LAK run on CoNiIn (P3m1, No. 156), +2% biaxial strain in the (0001) plane finished: magnetization M = 0.64 Bohr magnetons per atom
PET-MAD-S 1.6 (machine-learned potential) run on Pb3MgS4 (R-3m) finished: lowest zone-center optical phonon frequency (negative if imaginary) = 37.77 cm⁻¹
PET-OMat-S (machine-learned potential) run on GaAlAsSb (Pm) finished: E_f = -0.25 eV per atom
DFT-PBE run on FeWSn2 (P2_1, No. 4), +0.8% biaxial strain in the (010) plane finished: density of electronic states g(E) within roughly 0.2 eV on either side of the Fermi level = 0.768 states/eV per atom, degree of spin polarisation around E_F = -46.89 %, largest local magnetic moment (spin contribution) = 2.184 μ_B, strain energy = 1.378 meV/atom, mean biaxial stress (tension positive) = 1.528 GPa
DFT-PBE run on Ba3Sn3SiGe2 (R32, No. 155) finished: ρ = 5.364 g cm⁻³, average nearest-neighbor distance = 3.034 Å, lattice parameter along the a axis = 8.267 Å, c-axis length = 14.77 Å, average Sn-site bond length (3 nearest neighbors) = 2.756 Å
DFT (LDA) run on Mg3Zn5O8 (Pm, No. 6), Pm order with 54% unlike pairs finished: energy relative to the Pm ordering with 46% unlike pairs = -1.251 meV/atom
DFT-PBE run on Ba2TiSnO6 (P4/mmm, No. 123), +1.2% uniaxial strain along [001] finished: computed E_g (direct) = 1.968 eV
DFT-PBEsol run on Nb2Se5 (I4/mmm, No. 139), at 6 GPa finished: cell volume per atom = 24.5 Å³ per atom
DFT (r2SCAN) run on LaLuAl2O6 (I-42m) finished: m_e* = 0.69 mₑ
DFT-PBEsol run on Sn2HfTiO6 (Fm-3m, No. 225) finished: cell volume per atom = 12.8 Å³ per atom
DFT-PBEsol run on KInP2S7 (C2, No. 5), -1.5% biaxial strain in the (001) plane finished: cell volume per atom = 24.3 Å³ per atom [measured: unstrained KInP2S7 (C2): volume 24.74 Å³/atom (diffraction)]
DFT-PBE run on CoNi3O4 (Cmmm, No. 65) finished: lattice parameter along the a axis = 6.019 Å, b-axis length = 8.426 Å, c-axis length = 2.996 Å, ρ = 6.535 g cm⁻³, average nearest-neighbor distance = 2.103 Å, minimum first-shell distance around Co = 2.100 Å
DFT (r2SCAN) run on NbO2, isolated sheet finished: work function φ = 7.15 eV
DFT-PBEsol run on YCuOS (Pmm2), +2.4% biaxial strain in the (001) plane, other dimensions held (remark: without LO-TO splitting) finished: ω_max(Γ) = 413 cm⁻¹
DFT-PBEsol run on CoPdNi2 (R3m, No. 160) finished: density of electronic states g(E) within roughly 0.2 eV on either side of the Fermi level = 1.344 states/eV per atom, mean carrier speed at the Fermi energy = 2.751 10⁵ m/s, degree of spin polarisation around E_F = -72.55 %, largest local magnetic moment (spin contribution) = 1.876 μ_B
DFT-PBEsol run on TaScS2 (P-6m2, No. 187) finished: cell volume per atom = 19.3 Å³ per atom